ZrRhPdAu in Pmmm, -0.8% uniaxial strain along [010]
functional: r²SCAN
cell volume per atom: 16 Å³/atom

ScCu2O4 in #88
functional: HISS
cell volume per atom: 10 Å³/atom

Sc3CuIn3Si2 in P-62m
functional: PBEsol
cell volume per atom: 19 Å³/atom

Co2AlSi in #225, ε_biax = +0.8% in the (110) plane
functional: MACE-MPA-0 (machine-learned potential)
cell volume per atom: 11 Å³/atom

Mg3Mn2HgTe6 in #156
functional: PBEsol
remark: not the ground state
cell volume per atom: 33 Å³/atom

BaTaNbF6 in #149
functional: LDA
cell volume per atom: 14 Å³/atom

V2NbMoSi4 in #25
functional: HSE06
cell volume per atom: 14 Å³/atom

ScTiInAl in #139
functional: HSE06
cell volume per atom: 19 Å³/atom

CGeSi4 in Imm2
functional: r²SCAN
cell volume per atom: 17 Å³/atom

Mg4S2SeTe in #121
functional: SevenNet-l3i5 (machine-learned potential)
cell volume per atom: 27 Å³/atom

PdCaF6 in R-3
functional: PET-OMAD-S (machine-learned potential)
cell volume per atom: 15 Å³/atom
measured: volume = 14.18 Å³/atom (diffraction)

LuBiV2O8 in #119
functional: PET-OMAD-S (machine-learned potential)
cell volume per atom: 14 Å³/atom

PdSe2 in #61
functional: PBEsol
cell volume per atom: 19 Å³/atom
measured: volume = 21.20 Å³/atom (diffraction)

Zn3Ir in I4/mmm
functional: TM
cell volume per atom: 13 Å³/atom

AuInSe4 in C2/m
functional: HSE06
remark: doubtful: it relaxed to a cell whose proportions differ from the given one's by over 8%
cell volume per atom: 25 Å³/atom

SrCo2Ge2 in #69
functional: PET-OMat-S (machine-learned potential)
cell volume per atom: 18 Å³/atom

NbSi4C5 in Imm2
functional: PET-OMAD-S (machine-learned potential)
cell volume per atom: 11 Å³/atom

Zr8CN in #225
functional: r²SCAN
cell volume per atom: 19 Å³/atom

In2GeTe in #122, ε_biax = +0.8% in the (001) plane
functional: HISS
cell volume per atom: 32 Å³/atom

PbO in #194
functional: PBEsol
cell volume per atom: 17 Å³/atom
measured: PbO (P4/nmm): volume = 19.84 Å³/atom (diffraction)

Ti2NbAl3 in #65
functional: PET-OMAD-S (machine-learned potential)
cell volume per atom: 16 Å³/atom

Cd3Ga3Bi3SeS2 in #8
functional: PBEsol
cell volume per atom: 29 Å³/atom

TiAuAl in P-6m2
functional: BEEF-vdW
cell volume per atom: 17 Å³/atom

PdV2O6 in C2/m
functional: PBEsol
cell volume per atom: 15 Å³/atom

beta1-Cu3Al in Fm-3m, +2% biaxial strain in the (111) plane
functional: PET-OMat-S (machine-learned potential)
cell volume per atom: 13 Å³/atom

InMnGaF6 in #149, ε_biax = +1.5% in the (0001) plane
functional: PET-OMat-S (machine-learned potential)
cell volume per atom: 18 Å³/atom

MgMoO4 in #14
functional: LDA
cell volume per atom: 26 Å³/atom
measured: MgMoO4 (C2/m): volume = 13.23 Å³/atom (293 K, diffraction)

MgCuZn2Se4 in #121
functional: r²SCAN
cell volume per atom: 23 Å³/atom

Al4P2AsSb in #160
functional: PET-OMat-S (machine-learned potential)
cell volume per atom: 24 Å³/atom

Ca2FeN2 in C2/m
functional: MACE-MPA-0 (machine-learned potential)
remark: not the ground state
cell volume per atom: 15 Å³/atom

stannite-type Ag2ZnSnS4, ε_biax = -0.5% in the (110) plane
functional: PBEsol
cell volume per atom: 22 Å³/atom

NaCa2AlS4 in #121
functional: HSE06
remark: doubtful: it relaxed to a cell whose proportions differ from the given one's by over 8%
cell volume per atom: 27 Å³/atom